Pb₃SSe₂ (space group P3̄m1, trigonal) | DFT-PBEsol | average volume per atom: 27 Å³ per atom
Zr2Pt3S5Se5 (space group P3m1) | rev-vdW-DF2 | average volume per atom: 21 Å³ per atom
Cu₃Ag₃Sn₂Sb₂ (space group Pm, monoclinic) | DFT-PBEsol | average volume per atom: 19 Å³ per atom
Cs2RbRuF6 (space group I4/m) | DFT-PBEsol | average volume per atom: 20 Å³ per atom
Sc₃VRu₄ (space group R3̄m, rhombohedral), -0.75% (0001) biaxial strain | PET-OMat-S (machine-learned potential) | average volume per atom: 16 Å³ per atom
In₄N₃P (space group Cm, monoclinic) | PET-MAD-S 1.6 (machine-learned potential) | average volume per atom: 18 Å³ per atom
SrCaCu2As2 (space group P-3m1), -0.75% uniaxial strain along [0001] | DFT-PBEsol | average volume per atom: 20 Å³ per atom
HfSnPtSe6 (space group R3), at 3 GPa | rev-vdW-DF2 | average volume per atom: 23 Å³ per atom
ordered Y₃Sc₀.₅In₀.₅N₄ (space group P2/m, monoclinic) | r²SCAN-L | average volume per atom: 14 Å³ per atom
Au2Ag3NiIn2 (space group Amm2) | DFT (r2SCAN) | average volume per atom: 17 Å³ per atom
Rb₄NaInLi₂Te₄ (space group I4̄2m, tetragonal) | WC | average volume per atom: 36 Å³ per atom
IrRh₂Pt₁₂ (space group I4/m, tetragonal) | DFT-PBEsol | average volume per atom: 15 Å³ per atom
Cu₃BrI₂ (space group Imm2, orthorhombic) | MS-PBEl | average volume per atom: 26 Å³ per atom
Zr₈C₄O (space group P4̄m2, tetragonal) | DFT (r2SCAN) | average volume per atom: 16 Å³ per atom
Cu2Ge (space group P-62m) | DFT (LDA) | average volume per atom: 13 Å³ per atom
In₃BN₄ (space group R3̄m, rhombohedral), under 6 GPa | PET-OMat-S (machine-learned potential) | average volume per atom: 11 Å³ per atom
CSi₃ (space group P4̄m2, tetragonal) | GFN1-xTB (tight binding) | average volume per atom: 16 Å³ per atom
Ba2RuPbS6 (space group P4/mmm) | BLYP | average volume per atom: 28 Å³ per atom
La3NbO7 (space group Pnma) | r²SCAN+D3(BJ)-ATM | average volume per atom: 15 Å³ per atom; vs experiment: volume 14.94 Å³/atom (diffraction)
sigma-Ta2Al (space group P42/mnm), +1.2% biaxial strain in the (001) plane | SevenNet-0 (machine-learned potential) | average volume per atom: 17 Å³ per atom
LiMgFeO₃ (space group Imm2, orthorhombic), +0.75% [001] uniaxial strain | PET-OMat-S (machine-learned potential) | average volume per atom: 9 Å³ per atom
L10 TiRh, +1% (001) biaxial strain | r²SCAN+rVV10 | average volume per atom: 15 Å³ per atom; vs experiment: unstrained TiRh (P4/mmm): volume 14.95 Å³/atom (diffraction)
HfCoGa₂ (space group Cmcm, orthorhombic) | hybrid DFT (HSE06) | average volume per atom: 15 Å³ per atom; vs experiment: HfCoGa2 (I4mm): volume 15.17 Å³/atom (diffraction)
Ag3Cu2NiIn2 (space group R3m) | DFT-PBEsol | average volume per atom: 16 Å³ per atom
Heusler VCo₂Sn | PET-OMat-S (machine-learned potential) | average volume per atom: 14 Å³ per atom; vs experiment: volume 13.37 Å³/atom (diffraction)
Pd₅AuAgIn₅ (space group Cm, monoclinic) | PET-OMAD-S (machine-learned potential) | average volume per atom: 20 Å³ per atom
wurtzite cadmium oxide (space group P6₃mc, hexagonal) | DFT (r2SCAN) | average volume per atom: 16 Å³ per atom; vs experiment: CdO (Fm-3m): volume 12.94 Å³/atom (diffraction)
Ni3AgSb2Bi (space group Cm) | DFT (r2SCAN) | average volume per atom: 18 Å³ per atom
CuHf (space group Pm3̄m, cubic) | DFT-PBEsol (remark: doubtful) | average volume per atom: 16 Å³ per atom
KNaNb2Se6 (space group Cmm2) | DFT (r2SCAN) | average volume per atom: 27 Å³ per atom
C₆H₁₁NSe₅ (space group P1, triclinic), under 2 GPa | r²SCAN+D3(BJ)-ATM | average volume per atom: 12 Å³ per atom
CuAu-ordered In₀.₅Ga₀.₅P (space group P4̄m2, tetragonal) | DFT (r2SCAN) | average volume per atom: 23 Å³ per atom